formula & space group & system & theory & result & measured \\
\hline
KHClI & Pm & Ba$_{K}$, 1-in-8 replacement & HSE06 & calculated largest eigenvalue gap in the neighborhood of the Fermi level 4.476 eV; calculated gap between the highest occupied and lowest unoccupied levels 0.127 eV; M$_{tot}$ per cell 1 μ_B; largest local spin magnetic moment μ$_{spin}$ 0.177 μ_B & - \\
SrMg$_2$Rh intermetallic & Cmcm & (001)-oriented surface, film 16.0 angstroms in thickness & HSE06 & calculated electronic band gap 0.0 eV & - \\
Pd2ZnIn & P4/mmm & - & r2SCAN+SOC & DOS within ~0.4 eV of E$_F$ 0.366 states/eV per atom & - \\
magnesium cadmium telluride (Mg$_2$Cd$_3$Te$_5$) & Imm2 & (100)-oriented surface, film 4.6 angstroms in thickness & PBEsol & calculated electronic band gap 2.3 eV & Cd0.6Mg0.4Te (alloy, F-43m): band gap = 2.35 eV (film, 5 K) \\